{"formula": "TiSiC2", "sg": "P3m1", "case": "+2.4% biaxial strain in the (0001) plane", "xc": "PBE", "remark": "doubtful", "electron band mass [m_e]": 0.29}
{"formula": "HfTiSiGe", "sg": "Pm", "xc": "MACE-MPA-0 (machine-learned potential)", "VRH shear modulus G [GPa]": 83.13, "Young's modulus (Voigt–Reuss–Hill average) [GPa]": 207.6}
{"formula": "wurtzite AlAs", "sg": "P63mc", "case": "biaxially strained by +3% in the (0001) plane, cell otherwise fixed", "xc": "PBEsol", "remark": "without LO-TO splitting", "top zone-centre optical mode [cm-1]": 338, "experiment": "unstrained AlAs (zinc blende, F-43m): highest zone-centre phonon 363 cm⁻¹ (Raman)"}
{"formula": "Nb3WMo3", "sg": "R3m", "case": "+3% equibiaxial strain in (0001)", "xc": "r2SCAN", "DOS within ~0.2 eV of E_F [states/eV per atom]": 0.743, "strain energy [meV per atom]": 30.03, "mean in-plane normal stress in the tension-positive convention [GPa]": 8.893}
{"formula": "Cs3Bi", "sg": "Fm-3m", "xc": "WC", "remark": "doubtful: the gap is so narrow that the bands may be inverted", "hole effective mass m_h* harmonically averaged over directions [m_e]": 0.676}
{"formula": "Sn2Si3C5", "sg": "R3m", "xc": "PET-OMAD-S (machine-learned potential)", "enthalpy of formation [eV atom⁻¹]": 0.3}
{"formula": "GeSi7", "sg": "Amm2", "xc": "r2SCAN", "a-axis lattice constant [angstrom]": 3.865, "unit-cell parameter b [angstrom]": 7.729, "c-axis length [angstrom]": 10.93, "ρ [g/cm^3]": 2.739, "mean nearest-neighbour (NN) spacing [angstrom]": 2.359}
{"formula": "Tl2CO3", "sg": "C2/m", "case": "biaxially strained by +4.5% in the (010) plane, cell otherwise fixed", "xc": "r2SCAN", "mean nearest-neighbour (NN) spacing [angstrom]": 1.789, "shortest C–neighbor distance in the first coordination shell [angstrom]": 1.297, "distance from C to its farthest first-shell neighbor [angstrom]": 1.306}
{"formula": "MgZnO2", "sg": "R-3m", "xc": "PBEsol", "compression modulus [GPa]": 173}
{"formula": "Ta2HfSi6", "sg": "C222", "xc": "PBEsol", "mean atomic volume [A^3/atom]": 15}
{"formula": "ZrTi3Si8", "sg": "Amm2", "xc": "PBEsol", "calculated energy gap [eV]": 0.0}
{"formula": "Sn3Si", "sg": "R3m", "xc": "r2SCAN", "mean atomic volume [A^3/atom]": 31}
{"formula": "Pb2AsI", "sg": "Amm2", "xc": "LDA", "remark": "without LO-TO splitting", "top zone-centre optical mode [cm-1]": 189}
{"formula": "SrZn2P2", "sg": "P-3m1", "case": "shear strain of +4.5% between the [11-20] and [0001] directions", "xc": "PBEsol", "calculated energy gap [eV]": 0.6, "experiment": "unstrained SrZn2P2 (P-3m1): band gap 1.7 eV (powder, diffuse reflectance)"}
{"formula": "Al2O3", "sg": "R-3", "case": "biaxially strained by -4.5% in the (0001) plane, cell otherwise fixed", "xc": "PBE", "electron band mass [m_e]": 0.42}
{"formula": "L21 MnPd2Sb", "case": "-0.8% [001] uniaxial strain", "xc": "PBEsol", "ρ [g/cm^3]": 10.02, "mean nearest-neighbour (NN) spacing [angstrom]": 2.757, "shortest Mn–neighbor distance in the first coordination shell [angstrom]": 2.757, "distance from Mn to its farthest first-shell neighbor [angstrom]": 2.757, "mean ε_trans [%]": 0.421}
{"formula": "FeSi-type OsSi", "sg": "P213", "xc": "PET-OMat-S (machine-learned potential)", "mean atomic volume [A^3/atom]": 14, "experiment": "volume 13.22 Å³/atom (diffraction)"}
{"formula": "FePtB2", "sg": "Amm2", "xc": "PET-OMat-S (machine-learned potential)", "compression modulus [GPa]": 232}
{"formula": "Pb4SSe2Te", "sg": "R3m", "case": "-1% equibiaxial strain in (0001)", "xc": "LDA", "remark": "doubtful: the gap is so narrow that the bands may be inverted", "hole effective mass m_h* harmonically averaged over directions [m_e]": 0.112}
{"formula": "HfTiO4", "sg": "F-43m", "xc": "PBE", "ρ [g/cm^3]": 2.929, "mean nearest-neighbour (NN) spacing [angstrom]": 1.841, "a-axis lattice constant [angstrom]": 8.700, "average of the 4 shortest interatomic distances from the Ti site [angstrom]": 1.820, "experiment": "HfTiO4 (Pbcn): density 7.21 g/cm³"}
{"formula": "BP", "sg": "Fm-3m", "xc": "optB88-vdW", "mean atomic volume [A^3/atom]": 10, "experiment": "BP (F-43m): volume 11.68 Å³/atom (diffraction)"}
{"formula": "Mg2CdZnO4", "sg": "P4/mmm", "xc": "r2SCAN", "enthalpy of formation [eV atom⁻¹]": -2.1}
{"formula": "defect chalcopyrite ZnIn2Te4", "case": "+0.8% equibiaxial strain in (001)", "xc": "PBE", "strain perpendicular to the (001) plane [%]": -0.746}
{"formula": "Sc3In2N5", "sg": "C2/m", "case": "-2.25% uniaxial strain along [001]", "xc": "PET-OMat-S+D3(BJ) (machine-learned potential)", "mean atomic volume [A^3/atom]": 12}
{"formula": "Zn3In2O6", "sg": "R3m", "xc": "r2SCAN", "remark": "doubtful: it includes the strain energy of another functional's geometry", "enthalpy of formation [eV atom⁻¹]": -1.7}
{"formula": "Hf3Mo2CrN6", "sg": "P3m1", "xc": "PBEsol", "remark": "not the ground state", "DOS within ~0.4 eV of E_F [states/eV per atom]": 0.421, "spin polarisation near the Fermi level [%]": 6.38, "highest spin magnetic moment among all atomic sites [μ_B]": 1.656}
{"formula": "CoNiSi", "sg": "F-43m", "xc": "SevenNet-l3i5 (machine-learned potential)", "mean atomic volume [A^3/atom]": 13}
{"formula": "beta-GaS", "sg": "P63/mmc", "xc": "GW (G₀W₀@PBE)", "calculated minimum direct band gap [eV]": 2.780, "experiment": "smallest direct gap 2.79 eV (powder, diffuse reflectance)"}
{"formula": "Pd5In3", "sg": "Pbam", "xc": "PBE", "enthalpy of formation [eV atom⁻¹]": -0.5}
{"formula": "Pb2TiNbO6", "sg": "P4/mmm", "case": "under an applied pressure of 5 GPa", "xc": "PBE", "a-axis lattice constant [angstrom]": 5.636, "c-axis length [angstrom]": 4.007, "ρ [g/cm^3]": 8.495, "mean nearest-neighbour (NN) spacing [angstrom]": 2.156, "shortest Pb–neighbor distance in the first coordination shell [angstrom]": 2.818, "distance from Pb to its farthest first-shell neighbor [angstrom]": 2.826}
{"formula": "AlB3As4", "sg": "C2/m", "xc": "rVV10", "enthalpy of formation [eV atom⁻¹]": 0.3}
{"formula": "Co3Cu3Sn2", "sg": "R-3m", "xc": "PBEsol", "magnetic moment per atom [μB/atom]": 0.4}